Ca$_{4}$Ga$_{6}$O$_{13}$ (I$\bar{4}$3m)
functional: GGA-PBEsol
remark: without LO-TO splitting
highest Γ-point phonon frequency: 726 1/cm

In$_{2}$GaAlSb$_{3}$As (P1), under biaxial strain of +2% in the (001) plane, other dimensions fixed
functional: r²SCAN
remark: without LO-TO splitting
highest Γ-point phonon frequency: 307 1/cm

rhombohedral LaAlO3 (R-3c), +1.6% uniaxial strain along [0001]
functional: GGA-PBEsol
remark: without LO-TO splitting
highest Γ-point phonon frequency: 743 1/cm

TiMnGa (I4mm), in the unit cell of VMnGa
functional: GGA-PBEsol
remark: without LO-TO splitting
highest Γ-point phonon frequency: 353 1/cm

MoRu$_{2}$Ni (P4/mmm)
functional: GGA-PBEsol
remark: without LO-TO splitting
highest Γ-point phonon frequency: 223 1/cm

Nb$_{3}$Rh (Fm$\bar{3}$m)
functional: r²SCAN
remark: without LO-TO splitting
highest Γ-point phonon frequency: 227 1/cm

Cs$_{2}$Sn$_{2}$Cl$_{5}$I (Amm2)
functional: MACE-MPA-0 (machine-learned potential)
remark: without LO-TO splitting
highest Γ-point phonon frequency: 251 1/cm

alpha-ThSi2-type LaGe$_{2}$
functional: r²SCAN
remark: without LO-TO splitting
highest Γ-point phonon frequency: 202 1/cm

ScAlN$_{2}$ (P4/mmm), -2.4% (001) biaxial strain
functional: GGA-PBEsol
remark: without LO-TO splitting
highest Γ-point phonon frequency: 613 1/cm

MgTiRuIr (F$\bar{4}$3m)
functional: LDA
remark: without LO-TO splitting
highest Γ-point phonon frequency: 355 1/cm

TiO$_{2}$(B) (C2/m)
functional: GGA-PBEsol
remark: without LO-TO splitting
highest Γ-point phonon frequency: 837 1/cm
observed: TiO2 (C2/m): highest zone-centre phonon 857 cm⁻¹ (nanostructure, Raman spectroscopy)

Si$_{6}$GeC$_{5}$ (P31m), strained +3% in shear between [1$\bar{1}$00] and [0001]
functional: r²SCAN
remark: without LO-TO splitting
highest Γ-point phonon frequency: 817 1/cm